DFT results

1. KBiS2 [R-3m], (10-14) surface: r2SCAN+rVV10 ionisation energy 4.76 eV
2. Ti3O3N2 [Cmcm, No. 63]: DFT-HSE06 net spin moment 0.00 Bohr magnetons per atom
3. TiBe8Sn7As12P4 [P1, No. 1], (1 1 0) facet: DFT-r2SCAN (remark: perhaps lowered by a distortion) specific surface energy 0.93 J/m^2
4. CaRhIn [Pnma], (101) surface: r2SCAN+rVV10 specific surface energy 1.10 J/m^2
5. KMo(PO4)2 [C2/m, No. 12]: r2SCAN+U (remark: the magnetic order is undecided) maximum local magnetic moment 0.58 Bohr magnetons, saturation magnetic polarisation J_s 0.07 T, energy of the lowest non-ferromagnetic order relative to the ferromagnetic state -0.1 meV per magnetic atom
6. Bi3AsS3 [P2_1/m, No. 11]: r2SCAN+rVV10 net spin moment 0.00 Bohr magnetons per atom
7. LaY15Si16 [Cmm2, No. 35]: DFT-r2SCAN enthalpy of formation -0.88 eV per atom
8. Sc7Mo12TcO48 [P1, No. 1]: DFT-r2SCAN atomic volume 18.0 Å3/atom
9. RbYO2 [R-3m, No. 166]: an estimate of Ce³⁺'s light (PBEsol ΔSCF and a learned potential's force constants, scaled to measurement) estimated photon energy of 5d → 4f emission from trivalent cerium 2.05 eV
10. Pr2MoC2 [P4_2/mnm, No. 136]: DFT-r2SCAN enthalpy of formation -0.25 eV per atom
11. InSn4Te5 [R-3m, No. 166]: r2SCAN+rVV10 shear modulus μ 24 GPa, Young's modulus E 63 GPa
12. rock-salt InSb [Fm-3m]: r2SCAN+rVV10 crystal density 7.08 g/cc, energy relative to the most stable decomposition products 145 meV per atom, cohesive energy 2.78 eV per atom, DOS at the Fermi level 0.59 per eV per atom; vs measured: InSb (F-43m): cohesive energy = 523 kJ/mol, or 2.71 eV per atom (enthalpy of atomization); InSb (zincblende, F-43m): density = 5.7751 g/cm³ (300 K)
13. Y2V3O9 [P2_1, No. 4]: r2SCAN+U bulk modulus K 162 GPa
14. Sr24MgIr7O48 [P-1, No. 2]: DFT-HSE06 enthalpy of formation -2.05 eV per atom
15. La3Co2Sn7 [Cmmm]: DFT-PBEsol crystal density 7.93 g/cc, energy relative to the most stable decomposition products -29 meV per atom, DOS at the Fermi level 0.66 per eV per atom
16. Sr3CuAu2 [Pnma, No. 62]: DFT-r2SCAN E_form of the lowest-energy stoichiometric antisite pair 0.36 eV
17. La3RhSb [Pnma], neutral Sb vacancy, Sb-rich: r2SCAN+rVV10 E_f 4.14 eV
18. Y6Bi17NiO36 [P1, No. 1], (1 2 0) facet: DFT-r2SCAN (remark: perhaps lowered by a distortion) specific surface energy 0.44 J/m^2
19. zinc-blende gallium nitride [F-43m, No. 216], H interstitial: the study of a defect (r2SCAN, against HSE06's band edges) energy of formation of the defect with the Fermi energy at the gap centre, in the growth limit that favours it 1.77 eV
20. orthorhombic lanthanum ferrite [Pnma, No. 62]: DFT-r2SCAN shear modulus μ 81 GPa, Young's modulus E 211 GPa; vs measured: Young's modulus = 213 GPa (ceramic)
21. Ba3LaIr2O9 [P6_3/mmc, No. 194]: DFT-PBEsol crystal density 7.92 g/cc, energy relative to the most stable decomposition products -6 meV per atom, DOS at the Fermi level 0.48 per eV per atom
22. ZrTa2Al4 [I4/mmm, No. 139]: DFT-r2SCAN mean E_vac for a set of vacancies 2.70 eV
23. CaMgTi2O6 [R3]: r2SCAN+U theoretical energy gap 3.82 eV
24. ScCu4P2 [P4_2/mnm, No. 136]: DFT-r2SCAN bulk modulus K 141 GPa
25. ZrTi2Ge [P4_2/n, No. 86], (1 0 0) facet: DFT-r2SCAN specific surface energy 1.88 J/m^2
26. Zr5Ge2Te2 [Cmce, No. 64]: r2SCAN+rVV10 crystal density 7.45 g/cc, energy relative to the most stable decomposition products 31 meV per atom, cohesive energy 5.74 eV per atom, DOS at the Fermi level 0.40 per eV per atom
27. Y2In [P6_3/mmc, No. 194]: DFT-r2SCAN crystal density 5.70 g/cc, energy relative to the most stable decomposition products -2 meV per atom, cohesive energy 4.04 eV per atom, DOS at the Fermi level 0.82 per eV per atom
28. Ca3Cu4 [Cmcm]: DFT-r2SCAN crystal density 4.26 g/cc, energy relative to the most stable decomposition products 7 meV per atom, cohesive energy 3.22 eV per atom, DOS at the Fermi level 0.54 per eV per atom
29. NaLa12Ag3Ge4S28 [P3, No. 143]: r2SCANh theoretical energy gap 2.66 eV
30. Lu7HfW8O32 [P1, No. 1]: r2SCAN+U crystal density 10.05 g/cc, energy relative to the most stable decomposition products 25 meV per atom
31. Y3InO6 [Ia-3, No. 206]: DFT-HSE06 theoretical minimum direct band gap 4.09 eV, crystal density 5.50 g/cc, energy relative to the most stable decomposition products 28 meV per atom; vs measured: Y1.5In0.5O3 (alloy, Ia-3): band gap = 4.7 eV (film, UV-vis transmission)
32. Ag2BeSnSe4 [I-42m, No. 121]: r2SCAN+rVV10 net spin moment 0.00 Bohr magnetons per atom